Ti2GeO6 (C2, No. 5) / SevenNet-0 (machine-learned potential) / volume: 18.4 Å3/atom
CsRbZrCl6 (F-43m, No. 216) / DFT-r2SCAN / volume: 31.0 Å3/atom
SiGe2N4 (P2_1/m, No. 11) / DFT-PBEsol / volume: 11.9 Å3/atom
HfZrSe2Te2 (P2/m, No. 10) / PBE+D3(BJ) / volume: 26.6 Å3/atom
TiMo2S4 (C2/m, No. 12) / PET-OMAD-S (machine-learned potential) / volume: 15.9 Å3/atom
gallium(III) antimonide (GaSb) (I-4m2, No. 119) / DFT-PBE / volume: 24.0 Å3/atom
alpha′-digallium trisulfide (Cc, No. 9) / PET-OMAD-S (machine-learned potential) / volume: 21.3 Å3/atom; vs lab value: volume 21.34 Å³/atom (294 K, diffraction)
Sn2GeSiO8 (P-1, No. 2) / r2SCAN+D3(BJ) / volume: 10.1 Å3/atom
Co2NiRuSi8 (P4/mmm) / GFN1-xTB (tight binding) (remark: doubtful: it relaxed to a cell whose proportions differ from the given one's by over 8%) / volume: 14.7 Å3/atom
CdZn3S2Se2 (P3m1, No. 156) / DFT-PBE / volume: 23.2 Å3/atom
bcc elemental iron / PW91 / volume: 11.3 Å3/atom; vs lab value: volume 11.64 Å³/atom (10 K, diffraction)
CdZn3O4 (Cm) / SevenNet-0 (machine-learned potential) / volume: 13.5 Å3/atom